{"formula": "CsPbBiF6", "sg": "P312", "xc": "PET-MAD-S 1.6 (machine-learned potential)", "G_VRH [GPa]": 5.18, "Young's modulus (Voigt–Reuss–Hill average) [GPa]": 14.21, "c11 [GPa]": 41.39, "c12 [GPa]": 33.08, "c13 [GPa]": 14.29, "c33 [GPa]": 12.54}
{"formula": "LaPtIrGe2", "sg": "No. 119", "xc": "PBEsol", "in-plane ρ_0 × λ (⊥ c) [10⁻¹⁶ Ω m²]": 17.91, "ρλ along the c-axis [10⁻¹⁶ Ω m²]": 14.29, "Poisson's ratio (Voigt–Reuss–Hill average)": 0.286, "v_L (polycrystal) [km s⁻¹]": 4.391, "aggregate shear-wave velocity V_S [km s⁻¹]": 2.405, "Θ_D (elastic) [K]": 302.5}
{"formula": "Ca2PtAuP2", "sg": "No. 187", "xc": "PBEsol", "atomic volume [Å^3/atom]": 20}
{"formula": "corundum-type V2O3", "case": "uniaxially strained by +0.8% along [0001]", "xc": "HSE06", "magnetic moment per atom [Bohr magnetons per atom]": 0.8}
{"formula": "Zr2NbC2N", "sg": "No. 139", "xc": "PBEsol", "lowest optical phonon frequency at Γ (imaginary shown as negative) [cm⁻¹]": 180.6}
{"formula": "Hf2MoTiN2", "sg": "Amm2", "xc": "PET-MAD-S 1.6 (machine-learned potential)", "atomic volume [Å^3/atom]": 14}
{"formula": "CsMg2Cd2As3", "sg": "No. 99", "xc": "PBEsol", "Θ_D (elastic) [K]": 212.2}
{"formula": "CdHg2Zn2Se5", "sg": "R3m", "xc": "r2SCAN+D4", "direction-averaged hole mass m_h (harmonic mean) [mₑ]": 0.113}
{"formula": "Pt6CdAg3", "sg": "Pm", "xc": "r2SCAN", "D(E) averaged from about 0.2 eV below to about 0.2 eV above E_F [states/eV per atom]": 0.554}
{"formula": "TaAu2", "sg": "No. 139", "xc": "MACE-MPA-0 (machine-learned potential)", "lowest optical phonon frequency at Γ (imaginary shown as negative) [cm⁻¹]": 103.5}
{"formula": "La6AlInC2", "sg": "No. 225", "xc": "PBEsol", "aggregate shear-wave velocity V_S [km s⁻¹]": 2.425, "Θ_D (elastic) [K]": 266.2}
{"formula": "TaHfV2N4", "sg": "No. 25", "xc": "MACE-MPA-0 (machine-learned potential)", "heat of formation [eV atom⁻¹]": -1.1}
{"formula": "dhcp Pd", "sg": "P63/mmc", "case": "+1.6% uniaxial strain along [11-20]", "xc": "r2SCAN", "unit cell dimension a [Å]": 2.742, "lattice constant c [Å]": 9.077, "crystallographic density D_x [g cm⁻³]": 11.80, "mean NN distance [Å]": 2.742, "minimum first-shell distance around Pd [Å]": 2.742, "longest Pd–neighbour distance in the first coordination sphere [Å]": 2.802, "experiment": "unstrained Pd (cubic, Fm-3m): density = 12 g/cm³ (293 K)"}
{"formula": "SrCa3Ag6Ga2", "sg": "No. 160", "xc": "PET-MAD-S 1.6 (machine-learned potential)", "atomic volume [Å^3/atom]": 22}
{"formula": "AuAlSSe", "sg": "No. 24", "xc": "HSE06", "calculated electronic band gap [eV]": 1.7}
{"formula": "Bi2O2Te", "sg": "I4/mmm", "case": "+1% uniaxial strain along [001]", "xc": "r2SCAN", "energy relative to the unstrained structure [meV atom⁻¹]": 0.564, "uniaxial stress (tension positive) [GPa]": 0.860}
{"formula": "GeP2", "sg": "No. 205", "xc": "LDA", "D(E) averaged from about 0.4 eV below to about 0.4 eV above E_F [states/eV per atom]": 0.249}
{"formula": "AgCoPd2As2", "sg": "No. 115", "xc": "PET-OMat-S (machine-learned potential)", "remark": "doubtful: the cell is unstable against strain in DFT", "c11 [GPa]": 137.1, "c12 [GPa]": 115.3, "c13 [GPa]": 106.7, "c33 [GPa]": 212.6, "c44 [GPa]": -49.63}
{"formula": "Cd3Be3S2Se4", "sg": "P3m1", "xc": "vdW-DF3-opt1", "CBM effective mass [mₑ]": 0.18}
{"formula": "ScAl4N5", "sg": "No. 119", "case": "-2.25% axial strain along [100] at fixed cross-section", "xc": "r2SCANh", "calculated electronic band gap [eV]": 3.7, "experiment": "Al0.8Sc0.2N (alloy, P63mc): band gap = 5.0 eV (film, absorption edge from spectroscopic ellipsometry)"}
{"formula": "Pd2CuZn", "sg": "No. 12", "xc": "r2SCAN", "⟨d_NN⟩ (Pd site, 12-fold coordination) [Å]": 2.696}
{"formula": "YRhInAl4", "sg": "No. 123", "xc": "MS-B86bl", "D(E) averaged from about 0.2 eV below to about 0.2 eV above E_F [states/eV per atom]": 0.257}
{"formula": "Fr2KYI6", "sg": "No. 225", "xc": "r2SCAN", "atomic volume [Å^3/atom]": 51}
{"formula": "Ti4GaPb", "sg": "No. 187", "xc": "PET-MAD-S 1.6 (machine-learned potential)", "atomic volume [Å^3/atom]": 18}
{"formula": "Ba3Ca", "sg": "No. 225", "xc": "PBEsol", "room-temperature resistivity [uOhm cm]": 102}
{"formula": "SrAl2Si2O8", "sg": "No. 147", "xc": "LDA", "atomic volume [Å^3/atom]": 13}
{"formula": "CdAlGaSe3Te", "sg": "No. 1", "xc": "BEEF-vdW", "direction-averaged hole mass m_h (harmonic mean) [mₑ]": 0.381, "CdGa2Se3Te–CdAl2Se3Te mixing energy (P1 endmembers as reference) [meV atom⁻¹]": 2.226}
{"formula": "Cs2H2FCl3", "sg": "Fmm2", "case": "-1.2% uniaxial strain along [100]", "xc": "PBEsol", "remark": "without LO-TO splitting", "ω_max(Γ) [cm⁻¹]": 2602}
{"formula": "HfSn2", "sg": "No. 139", "case": "in the NbSn2 lattice", "xc": "PBEsol", "in-plane ρ_0 × λ (⊥ c) [10⁻¹⁶ Ω m²]": 8.976, "ρλ along the c-axis [10⁻¹⁶ Ω m²]": 8.992}
{"formula": "MgGa2Se4", "sg": "No. 166", "case": "in the MgAl2Se4 lattice", "xc": "HSE06+D3", "remark": "without LO-TO splitting", "ω_max(Γ) [cm⁻¹]": 335}
{"formula": "LiZrIrSn", "sg": "F-43m", "xc": "r2SCAN", "direction-averaged hole mass m_h (harmonic mean) [mₑ]": 0.638}
{"formula": "AgCuBi2Se4", "sg": "No. 82", "case": "4 GPa", "xc": "HSE06", "calculated minimum direct band gap [eV]": 1.439}